First-principles data

Calculations on HfTi2GeO8 (space group Cm) with SevenNet-0 (machine-learned potential) yield a volume of 12 Å³ per atom.
Calculations on Mo₂Nb₂S₇Se (space group #156) with MACE-MPA-0 (machine-learned potential) (remark: doubtful: it includes the strain energy of another functional's geometry) yield an energy of formation of -0.9 eV per atom.
Calculations on NaHgBr₂ (space group #166) with PBEsol yield a volume of 28 Å³ per atom.
With HSEsol, we obtain for ordered Si₀.₅Ge₀.₅ (space group #51) ((010) in-plane biaxial strain of +1%) a computed band gap of 0.8 eV. In the lab, Si0.5Ge0.5 (alloy, amorphous) shows an optical gap of 1.45 eV (film, hydrogenated a-Si,Ge:H, about 50 at.% Ge, glow discharge, Tauc plot).
With PBE+D3(BJ), we obtain for BiTaTe₄ (space group #31) ((001) in-plane biaxial strain of +0.8%) a longest distance from Te to its first shell of neighbours of 3.133 Å and a strain normal to the (001) plane of -0.831 %.
Calculations on Mg₅ZnO₆ (space group #157) ((101̄0) in-plane biaxial strain of +3%) with PBEsol yield a mean electron mass of 0.31 electron masses.
With HSE06@PBE, we obtain for hexagonal Ge2Bi2Te5 (space group P-3m1) a computed smallest direct gap of 1.023 eV.
Calculations on ZrSi₃C₂Ge₂ (space group #156) with PBEsol yield an energy of formation of 0.0 eV per atom.
Calculations on WGe₂ (space group #139) (pressurized to 1.5 GPa) with PET-MAD-S 1.6 (machine-learned potential) yield a lowest optical phonon at the zone centre (negative if imaginary) of 171.5 cm⁻¹.
With PBE, we obtain for KMnP (space group P4/nmm) (at 2 GPa) (remark: not the ground state) a volume of 23 Å³ per atom. As measured, KMnP (P4/nmm) at ambient pressure has a volume of 22.77 Å³/atom (diffraction).
Calculations on Sn2GeTe3 (space group P-3m1) (-1% uniaxial strain along [0001]) with PBEsol yield a volume of 29 Å³ per atom.
Calculations on hexagonal GaN ((0001) in-plane biaxial strain of +0.5%) with Stillinger-Weber (force field) yield an energy relative to the unstrained cell of 0.737 meV/atom and a mean in-plane stress, positive in tension of 2.043 GPa.